PW91 gives the PdNiGe2 (010) surface (P21/m, #11) (5.3 Å thin film) a work function of 4.4 eV.
PBE+D3(BJ) predicts that a sheet of TaPtAs2Br2 (Pm) (1 layer) (remark: doubtful) has a work function of 4.8 eV.
GGA-PBEsol gives the titanium monosilicide (110) surface (Fm-3m, #225) (5.3 Å thin film) a work function of 4.5 eV.
PBE+D3(BJ) predicts that a two-dimensional crystal of MoReSe4 (Cm, #8) (1-layer slab) has a work function of 4.3 eV.
GGA-PBEsol predicts that the Co2NiSi6 (100) surface (I4/mmm, #139) (5.7 Å thin film) has a work function of 5.0 eV.
RPBE predicts that the (010) surface of CuIn2 (C2/m) (5.2 Å film) has a work function of 4.0 eV.
Experiment gives Ca (Fm-3m) a work function of 2.87 eV. GGA-PBE gives the (110) surface of fcc Ca (Fm-3m) (9.6 Å film) a work function of 2.8 eV.
HSEsol gives a two-dimensional crystal of RuOCl2 (in-plane strain εxx = εyy = -1%) (remark: doubtful: this k-mesh is coarse for a metal) a work function of 6.5 eV.